First-principles data

LaAuS2 (Pmma) by HISS → V/N 25 Å^3/atom
CsNaLiTaS4 (No. 82), at a pressure of 3 GPa by MACE-MPA-0 (machine-learned potential) → V/N 26 Å^3/atom
1T-niobium ditelluride (No. 164) by rev-vdW-DF2 → V/N 28 Å^3/atom; vs experiment: NbTe2 (C2/m): volume = 26.20 Å³/atom (diffraction)
Zr2VN3 (No. 71) by DFT-PBEsol → V/N 11 Å^3/atom